Cs2MgSnS4 [I-42m] was studied in GAM, where its enthalpy of formation equals -0.9 eV atom⁻¹.

Within optB88-vdW, Ni3Ti-type TiPd$_3$ (remark: doubtful: it includes the strain energy of another functional's geometry) is found to have an enthalpy of formation of -0.6 eV atom⁻¹. Measurements on TiPd3 (P63/mmc) find a formation enthalpy of -260 kJ/mol (powder, direct synthesis calorimetry).

SrAu$_2$AgGe [Imm2, no. 44] was studied in r2SCAN+D3(BJ)-ATM, where its enthalpy of formation equals -0.5 eV atom⁻¹.

Hf$_2$NbB$_6$ [P6/mmm, no. 191] was studied in DFT-PBEsol, where its enthalpy of formation equals -1.0 eV atom⁻¹.

Pb$_2$OF$_2$ [P4$_2$/nmc, no. 137] was studied in DFT-PBEsol, where its enthalpy of formation equals -1.9 eV atom⁻¹.

ordered In$_{0.6}$Al$_{0.4}$Sb [I$\bar{4}$m2, no. 119] was studied in MACE-MPA-0+D3(BJ) (machine-learned potential), where its enthalpy of formation equals -0.1 eV atom⁻¹.

Sc$_2$ZrZn [P4/mmm, no. 123] was studied in SevenNet-l3i5 (machine-learned potential), where its enthalpy of formation equals -0.2 eV atom⁻¹.

Ru$_2$Co$_7$Cu$_7$ [P3m1, no. 156] was studied in DFT (LDA) (remark: doubtful: it includes the strain energy of another functional's geometry), where its enthalpy of formation equals 0.2 eV atom⁻¹.

Within DFT-HSE06, Rh$_5$AgIn$_4$ [P4/mmm, no. 123] (remark: doubtful: it includes the strain energy of another functional's geometry) is found to have an enthalpy of formation of -0.5 eV atom⁻¹.

Ni$_5$SnSe$_2$ [I4/mmm, no. 139] was studied in DFT-HSE06 (remark: doubtful: it includes the strain energy of another functional's geometry), where its enthalpy of formation equals -0.3 eV atom⁻¹.

Within PET-OMat-S (machine-learned potential), zinc blende mercuric selenide is found to have an enthalpy of formation of -0.2 eV atom⁻¹. When it is measured, the formation enthalpy is -58.6 kJ/mol (sphalerite).

SrY2O4 [Fd-3m] was studied in DFT-r2SCAN, where its enthalpy of formation equals -3.7 eV atom⁻¹.